Simulation summary

crystal	symmetry	method	bulk modulus B [GPa]	experimental value
B2 FeCo	-	r²SCAN	201	bulk modulus = 188 GPa (300 K)
PaSc3Ru3	No. 148	r²SCAN	129	-
Ca2NiPd2	No. 71	r²SCAN	78	-
AlMoO3	No. 15	r²SCAN+U	163	-
Pd7Zn	No. 225	r²SCAN	179	-
Li2Mn3P9O28	No. 2	r²SCAN+U	91	-
CaYMg	No. 129	r²SCAN	28	-
Mg2AuGa3	No. 156	r²SCAN	69	-